Simulation summary

1. ε-NTi₂ in P4₂/mnm, #136, ε_biax = -1% in the (110) plane: r²SCAN lowest Γ-point phonon frequency excluding acoustic modes (imaginary reported as negative) 73.16 cm^-1
2. LaO₃Sc in P6₃/mmc, #194: HSE06 calculated Eg^dir 5.018 eV [experiment: LaO3Sc (Pnma): band gap = 6.0 eV (onset of optical conductivity)]
3. As₂Ga₅N₃ in R3m, #160: PET-OMat-S (machine-learned potential) lowest Γ-point phonon frequency excluding acoustic modes (imaginary reported as negative) 63.11 cm^-1
4. AsBaNa in F4̄3m, #216: PET-OMat-S (machine-learned potential) cell volume per atom 35.6 Å³/atom
5. AgCaIn in I4/mmm, #139: PET-OMat-S (machine-learned potential) bulk elastic modulus 41 GPa
6. CsScTe₂ in R3̄m, #166: PBEsol elastic modulus C13 21.04 GPa, elastic modulus C33 65.66 GPa, elastic modulus C44 22.23 GPa, ν_VRH 0.256, longitudinal acoustic velocity (polycrystalline average) 3.309 km/s, polycrystalline transverse sound velocity 1.896 km/s
7. La₆LuO₂Sc in Fm3̄m, #225: rMS-RPBEl formation energy from the elements -1.10 eV/atom
8. Mg₃O₄V in P2/c, #13, ε_biax = -2.4% in the (100) plane: r²SCAN+rVV10 magnetic moment 0.00 μ_B/atom
9. Rb₄STe in R3̄m, #166: PBEsol0 calculated Eg^dir 3.365 eV
10. AlInN₂ in I4̄2d, #122, under uniaxial strain of -1.5% in the [001] direction, other dimensions fixed: HSE06 calculated Eg^dir 2.601 eV [experiment: Al0.5In0.5N (alloy, wurtzite, P63mc): optical gap = 2.56 eV (film, sputtered on sapphire, degenerate n-type 10^20-10^21 cm-3, Burstein-Moss shifted)]
11. Cd₃SeTe₂ in I4̄m2, #119: PBEsol+D3 calculated bandgap energy 0.57 eV
12. AgRu₂ in P6̄m2, #187: PBEsol+SOC electronic DOS in a window of about ±0.2 eV centered on the Fermi energy 0.816 states/eV per atom, largest local magnetic moment (spin contribution) 0.643 Bohr magnetons, maximum absolute local orbital moment 0.019 Bohr magnetons
13. InNb₅ in P4/mmm, #123: HSE06 calculated bandgap energy 0.00 eV
14. gray tin (Sn), ε_biax = +1% in the (111) plane: r²SCAN+SOC electronic DOS in a window of about ±0.2 eV centered on the Fermi energy 0.045 states/eV per atom
15. MgSTe₄Zn₄ in I4̄, #82: r²SCAN unit-cell parameter a 9.534 Å, cell length c 6.035 Å, mass density 5.014 g/cc, mean NN distance 2.524 Å
16. monoclinic Ga₂O₃, ε_biax = -1.2% in the (100) plane: r²SCAN low-frequency dielectric constant 10.7 [experiment: unstrained Ga2O3 (C2/m): static permittivity = 10.2 (approximate value)]
17. TiSi2-type Al₂Ru, ε_biax = +1% in the (100) plane: HSEsol cell volume per atom 13.6 Å³/atom
18. AgZn₅ in P6̄2m, #189: MS2 calculated bandgap energy 0.00 eV
19. AuCsMgS₂ in Cmme, #67: PET-OMat-S (machine-learned potential) formation energy from the elements -1.07 eV/atom
20. NbVW in P4/nmm, #129: MACE-MPA-0 (machine-learned potential) (remark: without LO-TO splitting) highest-frequency Γ mode without LO–TO splitting 270 cm^-1
21. Ba₂CaO₆W in C2/m, #12, ε_[001] = -2%, uniaxial: r²SCAN lowest Γ-point phonon frequency excluding acoustic modes (imaginary reported as negative) -50.90 cm^-1, average high-frequency dielectric constant 4.185, directionally averaged long-wavelength refractive index 2.046
22. Al2AsSb in P3m1: LDA calculated Eg^dir 0.237 eV
23. FeGeO₃ in Pmma, #51, cell parameters taken from CuGeO₃: rVV10 lowest Γ-point phonon frequency excluding acoustic modes (imaginary reported as negative) -40.12 cm^-1
24. HfMoS3Te in P3m1, at 2 GPa: HSE06+D3(BJ) cell volume per atom 19.0 Å³/atom
25. Cd₂Te₃Zn in P3m1, #156: HSE06 calculated bandgap energy 1.55 eV
26. S₆Te₂V₃W in P3m1, #156: rVV10 cell volume per atom 20.0 Å³/atom
27. CNNb₂Ta₂ in P3m1, #156, ε_biax = +2% in the (112̄0) plane: PET-OMat-S (machine-learned potential) cell volume per atom 14.3 Å³/atom
28. HfLiRhSi in F4̄3m, #216: vdW-DF3-opt1 (remark: without LO-TO splitting) highest-frequency Γ mode without LO–TO splitting 427 cm^-1
29. Si₅Sn in I4̄m2, #119: PBEsol formation energy from the elements 0.09 eV/atom
30. Al₆CuZn₂ in P6̄2m, #189: HISS calculated bandgap energy 0.00 eV
31. Cu₂InPdSn₈ in I4/mmm, #139: r²SCAN lowest Γ-point phonon frequency excluding acoustic modes (imaginary reported as negative) 46.57 cm^-1
32. rock-salt YN in Fm-3m, +1.5% biaxial strain in the (001) plane: HSE06 cell volume per atom 14.9 Å³/atom [experiment: unstrained YN (Fm-3m): volume = 14.65 Å³/atom (diffraction)]